Computed values

* AlInNa2Te4 (No. 82): DD-r2SCANH with spin-orbit coupling computed bandgap 2.92 eV
* Ga4Sb2SeSn (No. 121): G0W0 with spin-orbit coupling computed bandgap 0.48 eV
* Cs2ZnSnTe4 (I-42m): r2SCAN+rVV10 computed bandgap 1.09 eV
* F6GaK2Li (No. 225): HSE computed bandgap 9.03 eV
* HgO4Te (No. 13): HSE computed bandgap 2.87 eV
* AgF6Zr (No. 2): r²SCAN computed bandgap 1.02 eV
* Ba8Bi4O3 (No. 5): r2SCAN+rVV10 computed bandgap 0.20 eV
* FeO4SmSr (No. 107): HSE (remark: 4f levels left out) computed bandgap 3.61 eV
* MgSnAsP (I212121): r2SCANh computed bandgap 1.86 eV
* cubic MgO6Pb2Te: HSE computed bandgap 4.14 eV
* Li8Mg (No. 139): r²SCAN computed bandgap 0.00 eV
* BN (No. 194): DD-r2SCANH computed bandgap 5.97 eV; vs measured: optical gap = 5.96 eV (luminescence excitation)